With r2SCAN+SOC, we obtain for Sc2RhCu (space group Fm-3m) a cell volume per atom of 16.8 Å^3/atom.

Calculations on rhombohedral LuScP2 (space group R-3m) with MACE-MPA-0 (machine-learned potential) yield a cell volume per atom of 19.8 Å^3/atom.

Calculations on rhombohedral Pt2NiSi3 (space group R3m) with HISS yield a cell volume per atom of 15.0 Å^3/atom.

With MACE-MPA-0 (machine-learned potential), we obtain for monoclinic Na2HgSiSSe3 (space group Cm) a cell volume per atom of 26.5 Å^3/atom.

Calculations on tetragonal Mn2AlInN (space group P4/mmm) with PBEsol yield a cell volume per atom of 12.7 Å^3/atom.

Calculations on cubic Lu2Nb2O7 (space group Fd-3m) with PBEsol yield a cell volume per atom of 11.8 Å^3/atom.

With SevenNet-0 (machine-learned potential), we obtain for hexagonal Y3Ni2CuAl3 (space group P-62m) a cell volume per atom of 18.4 Å^3/atom.

Calculations on D022 NbPd3 (-2.4% biaxial strain in the (001) plane) with PBEsol yield a cell volume per atom of 14.6 Å^3/atom. As measured, unstrained NbPd3 (I4/mmm) has a volume of 15.01 Å³/atom (diffraction).

With MACE-MPA-0 (machine-learned potential), we obtain for orthorhombic Ta3Ru4Cu (space group Pmmm) a cell volume per atom of 15.2 Å^3/atom.

Calculations on Cu2CdHfSe4 (space group P1) with r2SCAN yield a cell volume per atom of 24.6 Å^3/atom.

With PBEsol, we obtain for orthorhombic Sc2TaVO8 (space group Amm2) a cell volume per atom of 13.5 Å^3/atom.

With r2SCAN+D3(BJ)-ATM, we obtain for tetragonal pentaniobium trisilicide (Nb5Si3) (space group I4/mcm) (at 4 GPa) a cell volume per atom of 15.7 Å^3/atom. When Nb5Si3 (I4/mcm) at ambient pressure is measured, the volume is 15.91 Å³/atom (diffraction).

With r2SCAN, we obtain for orthorhombic Ti5Ni3Pd3Al (space group Imm2) (at 6 GPa) a cell volume per atom of 13.8 Å^3/atom.

Calculations on monoclinic NbW4Mo2 (space group Cm) (+3% biaxial strain in the (001) plane) with SevenNet-0 (machine-learned potential) yield a cell volume per atom of 16.7 Å^3/atom.

Calculations on rhombohedral Cd3Hg5Te8 (space group R3m) with Stillinger-Weber (force field) yield a cell volume per atom of 33.8 Å^3/atom.

Calculations on Ca2PdPtAu2Al4 (space group Amm2) with PET-OMat-S (machine-learned potential) yield a cell volume per atom of 20.0 Å^3/atom.